Formula & Space group & System & Functional & Remark & Result & expt. \\
\hline
rhombohedral ordered Sn0.2Si0.8C & R3m & biaxial ε∥ = +1%, (0001) plane & GFN1-xTB (tight binding) & - & calculated energy gap 1.91 eV & - \\
MnNi4 & R-3m & - & LDA (VWN) & - & N(E) within ~0.2 eV of EF 1.742 states/eV per atom; spin polarization near the Fermi level -34.25 %; largest atomic spin magnetic moment 0.463 μ_B & Ni0.8Mn0.2 (alloy): ordered moment 0.98 μB (for Mn, 96 K, in 20 kOe field, neutron diffuse scattering) \\
beta-NaFeO2-type zinc germanium nitride & - & - & PBE+D3 & - & direction-averaged hole mass mh (harmonic mean) 0.449 mₑ & - \\
Ta2NbWRu4 & P4mm & - & r²SCAN & - & calculated energy gap 0.00 eV & - \\
rhombohedral gallium(II) sulfide & R-3m & (0001) plane strained biaxially by +2.4%, remaining dimensions unchanged & LDA & without LO-TO splitting & highest-frequency Γ mode without LO–TO splitting 348 cm⁻¹ & GaS (3R rhombohedral R-3m): highest zone-centre phonon 362 cm⁻¹ (film, Raman) \\
MoSe2 & - & sheet, +1% uniaxial strain along a shortest lattice vector & HSE03 & - & calculated smallest valence-to-conduction band gap at the same k-point 1.698 eV & - \\
tetragonal CGe2Si & P-4m2 & - & GFN1-xTB (tight binding) & - & cell volume per atom 18.0 Å³ per atom & - \\
In2GeSiO7 & Cm & - & HSE06@PBE & - & calculated energy gap 4.25 eV & - \\